Relaxed structures from a DFT study of N on O's site in HfSiO4 (I41/amd)

They can include metastable forms and reference structures, such as a clean host or a free molecule. Learned potentials proposed many of the starting structures, and made any amorphous part.

A periodic cell (Hf16NO63Si16, charge +1, net moment 2 μB), relaxed in HSE06 with forces of up to 0.11 eV/Å left:
96
Lattice="6.5812 -6.5812 5.9708 6.5812 6.5812 5.9708 -6.5812 -6.5812 5.9708" pbc="T T T"
O -1.208 -1.653 2.642
O 1.209 -1.653 2.642
Si 0 -1.637 3.73
Hf 3.311 1.647 3.739
O 3.302 -2.867 4.148
O 3.286 -0.436 4.145
O 0 -2.851 4.803
O 0 -0.412 4.791
Hf 0 -4.927 5.233
Si 3.291 -1.65 5.223
O -2.102 -4.934 5.634
O 2.102 -4.935 5.634
O 4.513 1.639 5.638
O -4.555 -4.98 5.663
O 4.556 -4.979 5.663
O 2.085 1.643 5.652
O 4.51 -1.654 6.295
O 2.078 -1.645 6.301
Si -3.312 -4.942 6.716
Si 3.312 -4.942 6.716
Hf 0 -1.641 6.714
Hf 6.581 -1.638 6.712
Si 3.302 1.641 6.72
Hf 6.581 4.787 6.682
O 0 -6.134 7.119
O 6.582 -3.773 7.081
O 0 -3.712 7.13
O 6.582 0.4 7.135
O 6.582 2.798 7.128
N 6.582 -6.291 7.4
O -3.319 -6.15 7.799
O 3.319 -6.15 7.799
O -3.296 -3.726 7.788
O 3.296 -3.725 7.788
O 3.305 0.43 7.798
O 3.309 2.855 7.796
Hf -3.285 -8.228 8.207
Hf 3.286 -8.228 8.206
Si 0 -4.927 8.201
Hf 3.288 -1.652 8.208
Si 6.581 1.598 8.221
Si 6.581 -4.783 8.315
O -1.213 -8.209 8.611
O 1.213 -8.209 8.611
O 5.373 -1.669 8.619
O 7.79 -1.669 8.618
O -1.211 -1.621 8.63
O 1.211 -1.621 8.63
O -1.21 -4.94 9.279
O 1.21 -4.941 9.28
O 5.352 -4.846 9.327
O 7.81 -4.846 9.327
O 5.371 1.632 9.292
O 7.792 1.632 9.292
Si 0 -8.202 9.678
Hf 3.271 -4.934 9.709
Si 0 -1.618 9.707
Si 6.581 -1.64 9.703
Hf 3.307 1.636 9.697
Hf 9.856 1.637 9.698
O 3.279 -9.448 10.119
O 3.296 -7.018 10.116
O 3.278 -2.859 10.116
O 9.886 -2.859 10.116
O 3.29 -0.433 10.115
O 9.874 -0.433 10.115
O 0 -9.423 10.747
O 0 -7.012 10.776
O 0 -2.865 10.758
O 6.581 -2.844 10.79
O 0 -0.415 10.812
O 6.581 -0.42 10.77
Hf 0 -11.458 11.074
Si 3.291 -8.231 11.194
Hf 0 -4.961 11.174
Hf 6.582 -4.92 11.23
Si 3.287 -1.646 11.191
Si 9.877 -1.646 11.191
O 2.068 -4.942 11.609
O 4.496 -4.938 11.623
O 2.072 -8.235 12.265
O 4.503 -8.226 12.272
O 2.068 -1.653 12.265
O 11.095 -1.653 12.265
O 4.497 -1.641 12.271
O 8.666 -1.641 12.271
Si 3.28 -4.94 12.691
Hf 6.582 -1.625 12.67
O 6.581 -6.142 13.094
O 6.582 -3.708 13.093
O 3.276 -6.151 13.769
O 3.272 -3.726 13.767
Hf 3.293 -8.233 14.179
Si 6.582 -4.924 14.152
O 5.37 -4.918 15.233
O 7.793 -4.918 15.233

A periodic cell (Hf16NO63Si16, net moment 1 μB), relaxed in HSE06 with forces of up to 0.29 eV/Å left:
96
Lattice="6.5812 -6.5812 5.9708 6.5812 6.5812 5.9708 -6.5812 -6.5812 5.9708" pbc="T T T"
O -1.217 -1.668 2.652
O 1.217 -1.666 2.653
Si 0 -1.643 3.722
Hf 3.294 1.65 3.738
O 3.289 -0.432 4.145
O 3.302 -2.859 4.151
O 0 -2.852 4.808
O -0.001 -0.423 4.792
Hf -0.001 -4.93 5.225
Si 3.292 -1.643 5.223
O -2.083 -4.934 5.641
O 2.083 -4.935 5.64
O 2.08 1.646 5.647
O 4.504 1.645 5.64
O -4.517 -4.945 5.657
O 4.516 -4.945 5.656
O 2.078 -1.641 6.295
O 4.502 -1.637 6.302
Si -3.293 -4.934 6.72
Si 3.292 -4.934 6.719
Hf -0.001 -1.644 6.705
Hf 6.582 -1.634 6.715
Si 3.294 1.646 6.719
Hf 6.582 4.88 6.693
N 6.58 -6.155 7.134
O 0 -6.146 7.131
O 0 -3.725 7.128
O 6.58 0.426 7.136
O 6.581 2.833 7.129
O 6.582 -3.674 7.151
O -3.3 -6.145 7.798
O 3.301 -6.144 7.798
O -3.289 -3.721 7.794
O 3.288 -3.721 7.794
O 3.295 0.435 7.796
O 3.297 2.859 7.794
Hf -3.295 -8.228 8.21
Hf 3.294 -8.227 8.211
Si 0 -4.934 8.207
Si 6.581 -4.859 8.249
Hf 3.292 -1.643 8.208
Si 6.581 1.633 8.215
O -1.214 -8.225 8.622
O 1.213 -8.224 8.622
O -1.213 -1.658 8.611
O 1.213 -1.658 8.61
O 5.365 -1.632 8.634
O 7.797 -1.632 8.634
O -1.213 -4.936 9.283
O 1.213 -4.937 9.282
O 5.359 -4.885 9.307
O 7.803 -4.887 9.308
O 5.368 1.643 9.289
O 7.794 1.642 9.29
Si 0 -8.226 9.697
Hf 3.287 -4.931 9.711
Si 0 -1.655 9.685
Si 6.581 -1.635 9.706
Hf 3.289 1.647 9.704
Hf 9.872 1.647 9.701
O 3.279 -9.44 10.122
O 3.293 -7.013 10.116
O 3.284 -2.854 10.12
O 9.877 -2.853 10.12
O 3.285 -0.428 10.117
O 9.878 -0.428 10.118
O -0.001 -0.442 10.749
O 0 -9.43 10.779
O -0.001 -7.01 10.771
O 0 -2.874 10.758
O 6.582 -2.845 10.788
O 6.581 -0.425 10.784
Hf 0.001 -11.514 11.178
Si 3.289 -8.224 11.194
Hf 0 -4.946 11.192
Hf 6.58 -4.928 11.207
Si 3.289 -1.64 11.193
Si 9.873 -1.64 11.194
O 2.076 -4.937 11.61
O 4.502 -4.935 11.619
O 2.078 -8.218 12.272
O 4.503 -8.223 12.266
O 2.075 -1.64 12.268
O 4.5 -1.639 12.272
O 8.663 -1.639 12.272
O 11.088 -1.641 12.268
Si 3.287 -4.935 12.689
Hf 6.581 -1.642 12.686
O 6.581 -6.15 13.1
O 6.582 -3.722 13.104
O 3.286 -6.146 13.767
O 3.284 -3.722 13.764
Hf 3.288 -8.224 14.177
Si 6.581 -4.938 14.177
O 5.364 -4.935 15.247
O 7.798 -4.935 15.247

A periodic cell (Hf16NO63Si16, charge -1), relaxed in HSE06 with forces of up to 0.32 eV/Å left:
96
Lattice="6.5812 -6.5812 5.9708 6.5812 6.5812 5.9708 -6.5812 -6.5812 5.9708" pbc="T T T"
O -1.227 -1.677 2.674
O 1.226 -1.675 2.674
Si 0 -1.65 3.726
Hf 3.276 1.647 3.731
O 3.29 -2.852 4.144
O 3.293 -0.428 4.147
O 0.001 -2.858 4.815
O -0.001 -0.434 4.801
Hf -0.001 -4.937 5.223
Si 3.292 -1.642 5.221
O -4.472 -4.899 5.616
O 2.065 -4.942 5.649
O 4.471 -4.898 5.614
O 2.078 1.644 5.65
O 4.499 1.643 5.638
O -2.066 -4.942 5.65
O 2.079 -1.643 6.292
O 4.499 -1.638 6.302
Si -3.288 -4.933 6.716
Si 3.288 -4.933 6.715
Hf 6.583 -1.656 6.715
Hf 0 -1.646 6.703
Si 3.293 1.644 6.719
Hf 6.583 5.023 6.708
O 0.001 -6.155 7.14
N 6.578 -6.16 7.087
O -0.001 -3.729 7.132
O 6.58 0.428 7.139
O 6.581 2.853 7.127
O 6.582 -3.668 7.183
O -3.293 -6.146 7.792
O 3.294 -6.145 7.792
O -3.291 -3.721 7.794
O 3.291 -3.722 7.793
O 3.298 0.429 7.791
O 3.291 2.856 7.794
Hf -3.303 -8.227 8.206
Hf 3.303 -8.225 8.207
Si 6.581 -4.951 8.203
Si -0.001 -4.94 8.213
Hf 3.294 -1.646 8.207
Si 6.582 1.652 8.205
O -1.214 -8.235 8.631
O 1.214 -8.236 8.631
O -1.216 -1.668 8.602
O 1.215 -1.669 8.6
O 5.363 -1.629 8.639
O 7.799 -1.628 8.639
O -1.217 -4.939 9.283
O 1.217 -4.939 9.282
O 5.373 -4.898 9.318
O 7.79 -4.901 9.318
O 5.369 1.646 9.287
O 7.793 1.646 9.289
Si 0 -8.241 9.712
Hf 3.305 -4.934 9.704
Si 0 -1.674 9.674
Si 6.581 -1.639 9.707
Hf 3.281 1.651 9.706
Hf 9.881 1.652 9.702
O 3.291 -9.434 10.115
O 3.29 -7.009 10.117
O 3.295 -2.856 10.116
O 9.867 -2.856 10.115
O 3.287 -0.433 10.117
O 9.876 -0.433 10.119
O -0.001 -2.878 10.747
O 0.001 -0.448 10.713
O -0.001 -9.442 10.796
O -0.001 -7.012 10.774
O 6.582 -2.844 10.793
O 6.581 -0.428 10.785
Si 3.289 -8.223 11.191
Hf 0.001 -4.926 11.206
Hf 6.58 -4.93 11.187
Si 3.296 -1.645 11.193
Si 9.867 -1.646 11.194
Hf 0.001 -11.574 11.277
O 2.082 -4.938 11.609
O 4.503 -4.937 11.621
O 2.082 -8.219 12.272
O 4.503 -8.226 12.263
O 2.093 -1.662 12.269
O 11.071 -1.664 12.269
O 4.509 -1.641 12.269
O 8.653 -1.641 12.27
Si 3.288 -4.937 12.691
Hf 6.581 -1.651 12.699
O 6.582 -6.156 13.101
O 6.581 -3.73 13.108
O 3.283 -6.152 13.762
O 3.291 -3.724 13.764
Hf 3.285 -8.225 14.176
Si 6.581 -4.947 14.189
O 5.357 -4.951 15.244
O 7.806 -4.95 15.243

A periodic cell (Hf16NO63Si16, charge +1), relaxed in HSE06 with forces of up to 0.19 eV/Å left:
96
Lattice="6.5812 -6.5812 5.9708 6.5812 6.5812 5.9708 -6.5812 -6.5812 5.9708" pbc="T T T"
O 1.172 -1.537 2.608
O -1.244 -1.687 2.669
Si -0.016 -1.622 3.72
Hf 3.265 1.632 3.711
O 3.326 -2.892 4.128
O 3.275 -0.455 4.134
O 0.058 -2.852 4.783
O -0.041 -0.42 4.813
Hf 0.017 -4.92 5.233
Si 3.296 -1.673 5.209
O -4.45 -4.976 5.64
O 2.423 -4.967 5.581
O -2.028 -4.929 5.638
O 2.048 1.632 5.619
O 4.474 1.639 5.609
O 4.96 -5.404 6.243
O 2.087 -1.664 6.29
O 4.51 -1.67 6.287
Si -3.236 -4.942 6.717
Hf 0.008 -1.635 6.706
Hf 6.591 -1.595 6.716
Si 3.266 1.625 6.692
Hf 6.541 4.937 6.68
Si 3.402 -5.044 6.846
N 6.098 -6.024 7.031
O 0.061 -6.127 7.116
O 0.056 -3.728 7.097
O 6.662 -3.625 7.145
O 6.564 0.463 7.126
O 6.562 2.879 7.127
O -3.261 -6.154 7.785
O 3.364 -3.757 7.799
O -3.289 -3.734 7.789
O 3.294 0.415 7.772
O 3.275 2.829 7.779
O 3.181 -6.2 7.917
Hf 3.274 -8.274 8.232
Hf -3.302 -8.213 8.192
Si 0.008 -4.92 8.203
Si 6.491 -4.806 8.227
Hf 3.301 -1.662 8.199
Si 6.559 1.67 8.2
O -1.225 -8.197 8.611
O 1.198 -8.243 8.621
O -1.202 -1.656 8.612
O 1.222 -1.655 8.602
O 5.375 -1.626 8.63
O 7.808 -1.584 8.637
O 7.753 -5.007 9.219
O -1.227 -4.926 9.255
O 1.194 -4.891 9.302
O 5.329 -4.79 9.349
O 5.369 1.662 9.293
O 7.775 1.656 9.287
Hf 9.817 1.626 9.571
Si -0.016 -8.206 9.691
Si 0.014 -1.635 9.684
Si 6.591 -1.617 9.704
Hf 3.316 1.627 9.668
Hf 3.255 -4.945 9.757
O 3.265 -9.47 10.124
O 3.255 -2.853 10.118
O 9.838 -2.863 10.102
O 3.298 -0.427 10.102
O 9.927 -0.429 10.101
O 3.298 -7.031 10.158
O 0.046 -0.415 10.747
O -0.017 -9.421 10.768
O -0.004 -6.993 10.767
O -0.021 -2.841 10.774
O 6.608 -2.836 10.781
O 6.589 -0.403 10.784
Hf 0.154 -11.468 11.148
Si 3.293 -8.255 11.205
Hf -0.034 -4.917 11.178
Hf 6.553 -4.922 11.2
Si 3.274 -1.635 11.187
Si 9.857 -1.647 11.181
O 2.042 -4.938 11.607
O 4.48 -4.938 11.621
O 4.511 -8.279 12.275
O 2.081 -8.238 12.28
O 11.059 -1.675 12.268
O 2.06 -1.606 12.265
O 4.491 -1.644 12.262
O 8.648 -1.634 12.263
Si 3.257 -4.939 12.664
Hf 6.578 -1.638 12.683
O 6.535 -6.141 13.125
O 6.528 -3.72 13.113
O 3.271 -6.153 13.739
O 3.243 -3.724 13.736
Hf 3.297 -8.251 14.174
Si 6.54 -4.926 14.195
O 7.798 -4.923 15.227
O 5.351 -4.913 15.334

A periodic cell (Hf16NO63Si16, charge +5), relaxed in DD-RSH-CAM with forces of up to 0.15 eV/Å left:
96
Lattice="6.5812 -6.5812 5.9708 6.5812 6.5812 5.9708 -6.5812 -6.5812 5.9708" pbc="T T T"
O -1.229 -1.665 2.649
O 1.153 -1.576 2.6
Si -0.009 -1.62 3.731
Hf 3.372 1.555 3.863
O 3.224 -2.866 4.126
O 3.259 -0.467 4.174
O 0.024 -2.823 4.806
O -0.025 -0.382 4.769
Hf 0.012 -4.919 5.225
Si 3.241 -1.686 5.223
O -4.532 -5.115 5.631
O 4.585 -4.789 5.623
O 2.122 -4.97 5.664
O -2.1 -4.882 5.683
O 2.142 1.605 5.699
O 4.534 1.586 5.682
O 2.069 -1.672 6.331
O 4.462 -1.718 6.274
Si 3.352 -4.766 6.622
Hf 6.492 -1.588 6.573
Si -3.33 -5.036 6.682
Hf 0.016 -1.647 6.724
Hf 6.574 4.738 6.727
Si 3.339 1.582 6.768
O 6.794 -3.75 7.039
O -0.013 -6.121 7.098
O 0.007 -3.708 7.136
O 6.576 2.771 7.136
O 6.625 0.381 7.163
O 3.76 -6.133 7.666
O -3.713 -3.725 7.694
O 3.337 0.394 7.831
O 3.333 2.784 7.836
O -3.265 -6.107 7.859
N 5.103 -5.964 7.948
O 3.264 -3.779 7.863
Hf 3.256 -8.4 8.208
Hf -3.299 -8.228 8.202
Si -0.032 -4.927 8.182
Si 7.859 -3.678 8.204
Hf 3.262 -1.638 8.239
Si 6.602 1.58 8.242
O -1.217 -8.201 8.59
O 1.206 -8.167 8.583
O 5.388 -1.666 8.563
O 7.773 -2.083 8.691
O -1.169 -1.597 8.657
O 1.215 -1.585 8.69
O 5.221 -5.348 8.924
O 1.175 -4.992 9.273
O -1.226 -4.882 9.268
O 5.404 1.619 9.321
O 7.816 1.624 9.294
O 7.838 -4.739 9.37
Si -0.009 -8.175 9.638
Si 6.47 -1.712 9.733
Hf 3.328 1.604 9.725
Hf 9.888 1.668 9.662
Hf 3.106 -4.878 9.829
Si 0.022 -1.587 9.773
O 3.231 -9.44 10.146
O 3.268 -7.01 10.065
O 3.285 -2.853 10.148
O 9.932 -2.874 10.068
O 3.328 -0.454 10.128
O 9.884 -0.449 10.106
O 0.013 -9.38 10.708
O -0.052 -6.989 10.741
O 6.633 -0.48 10.73
O 0.026 -2.86 10.785
O 6.415 -2.922 10.775
O -0.03 -0.416 10.928
Hf 0.049 -11.418 11.043
Si 3.255 -8.195 11.192
Hf -0.01 -4.943 11.196
Si 9.892 -1.684 11.175
Si 3.281 -1.636 11.218
Hf 6.687 -4.941 11.301
O 4.51 -4.939 11.529
O 2.081 -4.913 11.646
O 4.478 -8.228 12.282
O 2.063 -8.136 12.297
O 8.687 -1.678 12.263
O 11.085 -1.73 12.273
O 2.07 -1.645 12.286
O 4.484 -1.609 12.283
Si 3.35 -4.906 12.669
Hf 6.563 -1.626 12.679
O 6.608 -6.135 13.097
O 6.629 -3.726 13.098
O 3.337 -3.719 13.746
O 3.34 -6.107 13.755
Hf 3.437 -8.094 14.18
Si 6.612 -4.929 14.164
O 5.406 -4.935 15.23
O 7.813 -4.924 15.241

A periodic cell (Hf16NO63Si16, charge +4, net moment 1 μB), relaxed in DD-RSH-CAM with forces of up to 0.21 eV/Å left:
96
Lattice="6.5812 -6.5812 5.9708 6.5812 6.5812 5.9708 -6.5812 -6.5812 5.9708" pbc="T T T"
O -1.2 -1.582 2.641
O 1.175 -1.616 2.603
Si 0.011 -1.621 3.731
Hf 3.369 1.544 3.878
O 3.27 -2.872 4.119
O 3.25 -0.479 4.173
O 0.007 -2.826 4.796
O 0.028 -0.393 4.783
Hf 0.023 -4.916 5.215
Si 3.247 -1.699 5.222
O -4.556 -5.113 5.633
O 2.116 -4.915 5.618
O 4.564 -4.958 5.693
O -2.107 -4.896 5.674
O 2.134 1.618 5.706
O 4.529 1.591 5.684
O 2.073 -1.684 6.325
O 4.468 -1.691 6.27
Hf 6.49 -1.577 6.573
Si -3.338 -5.05 6.669
Si 3.301 -4.953 6.712
Hf 0.023 -1.645 6.719
Hf 6.567 4.742 6.727
Si 3.334 1.62 6.78
O -0.018 -6.119 7.095
O -0.014 -3.707 7.129
O 6.797 -3.735 7.054
O 6.563 2.782 7.131
O 6.624 0.393 7.151
O -3.69 -3.724 7.679
O 3.213 -6.161 7.787
O -3.289 -6.119 7.849
O 3.319 -3.773 7.826
O 3.325 0.413 7.83
O 3.34 2.832 7.831
N 5.79 -5.864 8.134
Hf -3.297 -8.249 8.177
Hf 3.254 -8.25 8.204
Si -0.053 -4.924 8.175
Si 7.893 -3.653 8.2
Hf 3.273 -1.664 8.232
Si 6.591 1.588 8.232
O -1.227 -8.194 8.583
O 1.185 -8.194 8.582
O 5.408 -1.655 8.555
O 7.793 -2.066 8.705
O -1.163 -1.578 8.658
O 1.214 -1.599 8.677
O 5.397 -5.284 9.022
O -1.251 -4.895 9.254
O 1.128 -4.941 9.287
O 5.399 1.618 9.312
O 7.809 1.629 9.274
O 7.863 -4.715 9.373
Si -0.024 -8.184 9.635
Hf 3.096 -4.955 9.688
Si 6.478 -1.702 9.734
Hf 3.315 1.625 9.708
Hf 9.866 1.661 9.694
Si 0.029 -1.585 9.768
O 3.238 -9.441 10.15
O 3.276 -7.024 10.116
O 3.286 -2.877 10.114
O 9.959 -2.874 10.067
O 3.322 -0.464 10.116
O 9.856 -0.457 10.094
O -0.026 -9.383 10.716
O -0.048 -6.993 10.733
O 6.634 -0.469 10.727
O 6.413 -2.916 10.768
O -0.001 -2.849 10.787
O -0.011 -0.419 10.923
Hf 0.003 -11.428 11.061
Si 3.26 -8.222 11.21
Hf 0.005 -4.933 11.187
Si 3.279 -1.665 11.19
Si 9.882 -1.685 11.173
Hf 6.665 -4.936 11.308
O 4.513 -4.952 11.5
O 2.079 -4.935 11.604
O 8.656 -1.723 12.227
O 2.061 -8.158 12.307
O 4.486 -8.238 12.294
O 2.064 -1.659 12.263
O 11.075 -1.66 12.273
O 4.48 -1.626 12.266
Si 3.34 -4.914 12.628
Hf 6.566 -1.625 12.67
O 6.587 -6.135 13.107
O 6.594 -3.727 13.099
O 3.338 -6.107 13.737
O 3.325 -3.728 13.719
Hf 3.445 -8.082 14.179
Si 6.589 -4.926 14.172
O 5.384 -4.929 15.245
O 7.787 -4.919 15.246

A periodic cell (Hf16NO63Si16, charge +3, net moment 2 μB), relaxed in DD-RSH-CAM with forces of up to 0.23 eV/Å left:
96
Lattice="6.5812 -6.5812 5.9708 6.5812 6.5812 5.9708 -6.5812 -6.5812 5.9708" pbc="T T T"
O 1.173 -1.631 2.648
O -1.242 -1.726 2.682
Si -0.024 -1.625 3.736
Hf 3.365 1.557 3.889
O 3.256 -2.861 4.125
O 3.248 -0.464 4.19
O 0.01 -2.817 4.833
O -0.013 -0.386 4.786
Hf 0.013 -4.909 5.229
Si 3.243 -1.691 5.231
O 2.085 -4.909 5.645
O -4.548 -5.103 5.652
O -2.113 -4.888 5.698
O 4.493 -4.921 5.656
O 2.131 1.613 5.722
O 4.526 1.601 5.699
O 2.068 -1.679 6.331
O 4.46 -1.683 6.284
Hf 6.487 -1.551 6.572
Si -3.345 -5.039 6.694
Si 3.285 -4.954 6.728
Hf 0.016 -1.647 6.72
Hf 6.547 4.865 6.745
Si 3.332 1.619 6.795
O 6.829 -3.605 7.046
O -0.026 -6.123 7.12
O -0.018 -3.711 7.145
O 6.57 2.821 7.138
O 6.622 0.426 7.164
N 6.277 -6.118 7.347
O -3.711 -3.717 7.707
O 3.173 -6.165 7.795
O 3.331 -3.776 7.846
O 3.322 0.412 7.843
O 3.311 2.827 7.846
O -3.282 -6.109 7.873
Hf 3.265 -8.253 8.216
Hf -3.32 -8.243 8.192
Si -0.051 -4.925 8.195
Si 7.866 -3.632 8.231
Hf 3.274 -1.662 8.242
Si 6.585 1.635 8.239
O 5.704 -5.614 8.275
O -1.238 -8.197 8.6
O 1.176 -8.204 8.6
O -1.173 -1.609 8.641
O 5.404 -1.629 8.574
O 1.212 -1.631 8.66
O 7.803 -2.047 8.757
O -1.248 -4.885 9.275
O 1.139 -4.929 9.302
O 5.39 1.639 9.326
O 7.804 1.647 9.288
O 7.852 -4.683 9.409
Si -0.033 -8.199 9.657
Hf 3.118 -4.969 9.668
Si 0.023 -1.612 9.746
Hf 3.289 1.632 9.728
Hf 9.871 1.673 9.709
Si 6.471 -1.692 9.756
O 3.28 -7.027 10.118
O 3.281 -2.875 10.124
O 9.96 -2.871 10.081
O 3.311 -0.463 10.126
O 9.84 -0.453 10.099
O 3.206 -9.446 10.179
O -0.044 -9.395 10.734
O -0.049 -6.983 10.737
O 6.394 -2.913 10.784
O -0.008 -2.845 10.792
O 6.617 -0.463 10.755
O -0.015 -0.426 10.846
Hf -0.025 -11.484 11.173
Si 3.251 -8.217 11.22
Hf 0.01 -4.901 11.221
Si 3.27 -1.663 11.202
Si 9.861 -1.68 11.181
Hf 6.668 -4.94 11.316
O 4.522 -4.956 11.467
O 2.095 -4.938 11.599
O 8.631 -1.726 12.224
O 4.478 -8.244 12.297
O 2.067 -8.117 12.328
O 11.045 -1.658 12.282
O 2.063 -1.642 12.281
O 4.472 -1.618 12.276
Si 3.356 -4.908 12.62
Hf 6.556 -1.631 12.699
O 6.588 -6.133 13.126
O 6.587 -3.74 13.122
O 3.359 -6.097 13.734
O 3.342 -3.721 13.71
Hf 3.431 -8.073 14.183
Si 6.586 -4.932 14.212
O 5.376 -4.935 15.276
O 7.783 -4.931 15.282

A periodic cell (Hf16NO63Si16, charge +2, net moment 1 μB), relaxed in DD-RSH-CAM with forces of up to 0.31 eV/Å left:
96
Lattice="6.5812 -6.5812 5.9708 6.5812 6.5812 5.9708 -6.5812 -6.5812 5.9708" pbc="T T T"
O 1.166 -1.569 2.61
O -1.226 -1.642 2.654
Si -0.012 -1.618 3.724
Hf 3.274 1.633 3.718
O 3.329 -2.885 4.124
O 3.272 -0.463 4.134
O 0.028 -2.844 4.779
O -0.031 -0.422 4.81
Hf -0.018 -4.916 5.231
Si 3.296 -1.677 5.207
O -4.466 -4.981 5.632
O 2.463 -4.963 5.572
O -2.059 -4.93 5.631
O 2.057 1.637 5.624
O 4.473 1.637 5.608
O 4.984 -5.462 6.305
O 2.095 -1.672 6.291
O 4.509 -1.682 6.279
Si -3.255 -4.941 6.716
Hf 0.006 -1.627 6.714
Hf 6.593 -1.597 6.714
Si 3.272 1.627 6.688
Hf 6.552 4.859 6.688
Si 3.376 -5.032 6.857
O 0.052 -6.107 7.102
O 0.044 -3.726 7.097
O 6.673 -3.718 7.086
O 6.565 0.448 7.128
O 6.556 2.845 7.127
N 5.918 -6.056 7.153
O -3.288 -6.143 7.782
O 3.37 -3.762 7.804
O -3.295 -3.743 7.784
O 3.299 0.426 7.769
O 3.291 2.823 7.774
O 3.191 -6.187 7.917
Hf 3.262 -8.276 8.229
Hf -3.298 -8.214 8.19
Si 0.002 -4.914 8.194
Hf 3.294 -1.655 8.2
Si 6.56 1.642 8.2
Si 6.486 -4.748 8.286
O -1.217 -8.179 8.602
O 1.19 -8.226 8.612
O 5.389 -1.657 8.617
O -1.192 -1.624 8.63
O 1.212 -1.622 8.618
O 7.792 -1.618 8.623
O 7.738 -4.98 9.234
O -1.221 -4.928 9.249
O 1.179 -4.894 9.293
O 5.374 1.651 9.285
O 7.758 1.651 9.29
O 5.324 -4.765 9.366
Hf 3.334 1.623 9.649
Hf 9.796 1.628 9.555
Si -0.017 -8.181 9.673
Si 0.015 -1.603 9.703
Si 6.59 -1.621 9.701
Hf 3.237 -4.941 9.773
O 3.275 -9.464 10.12
O 9.849 -2.855 10.1
O 3.249 -2.842 10.118
O 3.299 -0.431 10.102
O 9.916 -0.435 10.098
O 3.292 -7.042 10.159
O -0.011 -9.406 10.734
O -0.004 -7 10.768
O -0.015 -2.822 10.775
O 6.606 -2.827 10.778
O 0.054 -0.394 10.793
O 6.584 -0.408 10.769
Hf 0.183 -11.413 11.046
Si 3.294 -8.256 11.206
Hf -0.038 -4.927 11.162
Hf 6.552 -4.919 11.227
Si 3.273 -1.634 11.185
Si 9.861 -1.647 11.177
O 2.041 -4.936 11.606
O 4.462 -4.943 11.624
O 2.081 -8.257 12.27
O 4.5 -8.273 12.28
O 11.06 -1.671 12.262
O 2.065 -1.612 12.262
O 4.481 -1.634 12.258
O 8.66 -1.633 12.258
Si 3.249 -4.941 12.664
Hf 6.577 -1.628 12.669
O 6.535 -6.124 13.118
O 6.519 -3.717 13.105
O 3.252 -6.146 13.736
O 3.237 -3.734 13.733
Hf 3.302 -8.25 14.176
Si 6.528 -4.915 14.171
O 7.787 -4.893 15.202
O 5.365 -4.911 15.327

A periodic cell (Hf16NO63Si16, charge +1, net moment 2 μB), relaxed in DD-RSH-CAM with forces of up to 0.25 eV/Å left:
96
Lattice="6.5812 -6.5812 5.9708 6.5812 6.5812 5.9708 -6.5812 -6.5812 5.9708" pbc="T T T"
O -1.2 -1.658 2.644
O 1.201 -1.658 2.644
Si 0 -1.641 3.73
Hf 3.31 1.648 3.74
O 3.303 -2.859 4.15
O 3.287 -0.444 4.147
O 0 -2.846 4.803
O 0 -0.424 4.789
Hf 0 -4.928 5.233
Si 3.291 -1.65 5.223
O -2.112 -4.934 5.635
O 2.112 -4.935 5.635
O 4.505 1.639 5.64
O -4.549 -4.976 5.665
O 4.55 -4.976 5.665
O 2.093 1.643 5.655
O 4.502 -1.652 6.293
O 2.087 -1.645 6.3
Si -3.314 -4.941 6.716
Si 3.314 -4.941 6.716
Hf 0 -1.643 6.714
Hf 6.581 -1.635 6.712
Si 3.302 1.641 6.72
Hf 6.581 4.78 6.682
O 0 -6.126 7.121
O 6.582 -3.776 7.086
O 0 -3.721 7.131
O 6.582 0.407 7.136
O 6.582 2.788 7.129
N 6.582 -6.279 7.405
O -3.32 -6.141 7.797
O 3.32 -6.141 7.797
O -3.298 -3.734 7.787
O 3.298 -3.733 7.786
O 3.304 0.439 7.797
O 3.309 2.846 7.795
Hf -3.287 -8.228 8.207
Hf 3.288 -8.228 8.206
Si 0 -4.927 8.201
Hf 3.288 -1.652 8.208
Si 6.582 1.597 8.22
Si 6.581 -4.774 8.32
O -1.205 -8.21 8.611
O 1.206 -8.209 8.612
O 5.381 -1.665 8.621
O 7.781 -1.665 8.621
O -1.202 -1.622 8.631
O 1.203 -1.622 8.632
O -1.202 -4.94 9.278
O 1.202 -4.94 9.278
O 5.361 -4.844 9.329
O 7.802 -4.845 9.329
O 5.379 1.63 9.29
O 7.784 1.63 9.29
Si 0 -8.202 9.677
Hf 3.272 -4.933 9.71
Si 0 -1.619 9.707
Si 6.581 -1.638 9.703
Hf 3.308 1.636 9.697
Hf 9.855 1.636 9.697
O 3.279 -9.44 10.12
O 3.295 -7.025 10.118
O 3.278 -2.851 10.118
O 9.886 -2.851 10.118
O 3.289 -0.441 10.117
O 9.874 -0.441 10.117
O 0 -9.414 10.744
O 0 -7.02 10.772
O 0 -2.856 10.759
O 6.581 -2.834 10.788
O 0 -0.422 10.808
O 6.581 -0.428 10.77
Hf 0 -11.453 11.067
Si 3.291 -8.231 11.193
Hf 0 -4.965 11.172
Hf 6.582 -4.921 11.231
Si 3.285 -1.646 11.191
Si 9.878 -1.646 11.191
O 2.076 -4.942 11.611
O 4.488 -4.938 11.626
O 2.08 -8.234 12.264
O 4.495 -8.226 12.271
O 2.074 -1.657 12.262
O 11.089 -1.657 12.262
O 4.487 -1.642 12.27
O 8.676 -1.642 12.269
Si 3.28 -4.94 12.691
Hf 6.582 -1.625 12.669
O 6.581 -6.134 13.094
O 6.582 -3.717 13.093
O 3.277 -6.142 13.768
O 3.272 -3.735 13.766
Si 6.581 -4.925 14.15
Hf 3.294 -8.233 14.179
O 5.38 -4.916 15.23
O 7.783 -4.916 15.23
